r²SCAN+D3(BJ) predicts that CoAsO4 (#12) (at a pressure of 2 GPa) has an average volume per atom of 9.9 Å3/atom.
r²SCAN+D3(BJ)-ATM predicts that NbOClBr2 (#5) (under uniaxial strain of -0.8% in the [100] direction) has an average volume per atom of 25.4 Å3/atom.
MACE-MPA-0 (machine-learned potential) predicts that InGaSb2O8 (#2) has an average volume per atom of 11.9 Å3/atom.
CHGNet 0.3.0 (machine-learned potential) gives zincblende Si0.5Ge0.5 (#216) an average volume per atom of 22.1 Å3/atom.
SCAN+rVV10 gives Si5C (#156) (at a pressure of 2 GPa) an average volume per atom of 16.3 Å3/atom.
HSE06+D3(BJ) predicts that Nb2TiSnS8 (P-1) has an average volume per atom of 19.3 Å3/atom.
optB88-vdW predicts that NbSnSSe3 (#156) has an average volume per atom of 23.8 Å3/atom.
r2SCAN gives ordered Sn0.125Si0.875 (#156) ((0001) biaxial strain, ε = +3.6%) an average volume per atom of 23.1 Å3/atom.
HSE06 gives ScNbO4 (#30) an average volume per atom of 11.6 Å3/atom.
PET-OMAD-S (machine-learned potential) predicts that LiIn2SbTe2 (I-4m2) (+0.75% biaxial strain in the (110) plane) has an average volume per atom of 33.4 Å3/atom.
PET-OMat-S (machine-learned potential) gives Cd6S3Se2Te (P31m) an average volume per atom of 29.0 Å3/atom.
LDA gives chalcopyrite CuGaSe2 ((110) biaxial strain, ε = +2.25%) an average volume per atom of 21.7 Å3/atom. In experiments on unstrained CuGaSe2 (I-42d), the volume is 21.76 Å³/atom (293 K, diffraction).
PBEsol gives MoWAl (#63) an average volume per atom of 15.2 Å3/atom.
LDA gives La2NiO2 (I4/mmm) an average volume per atom of 18.7 Å3/atom.
LDA predicts that Mg5S3SeTe (#44) has an average volume per atom of 24.9 Å3/atom.
PBEsol+D3(BJ) gives CuAsS (#164) an average volume per atom of 18.3 Å3/atom. Measurements on CuAsS (Pnma) find a volume of 19.35 Å³/atom (298 K, diffraction).
rigid-ion Morse (force field) predicts that TiO2 (#227) has an average volume per atom of 23.3 Å3/atom. Experiment gives TiO2 (P42/mnm) a volume of 10.41 Å³/atom (diffraction).
r²SCAN+rVV10 predicts that RuLiO3 (Pmmm) has an average volume per atom of 11.2 Å3/atom.
optB88-vdW predicts that NaAlO2 (I-42d) has an average volume per atom of 12.3 Å3/atom.
LDA gives BaCaPdO4 (#10) an average volume per atom of 15.8 Å3/atom.
MACE-MPA-0 (machine-learned potential) gives Sr4NiPtCu2P4 (#44) ((001) biaxial strain, ε = +2%) an average volume per atom of 21.7 Å3/atom.
LDA gives NbPdGe (#186) an average volume per atom of 15.4 Å3/atom.
r2SCAN predicts that Sc2S3 (#11) has an average volume per atom of 21.8 Å3/atom.
MACE-MPA-0 (machine-learned potential) predicts that Sc2RuCo3 (R-3m) has an average volume per atom of 14.4 Å3/atom.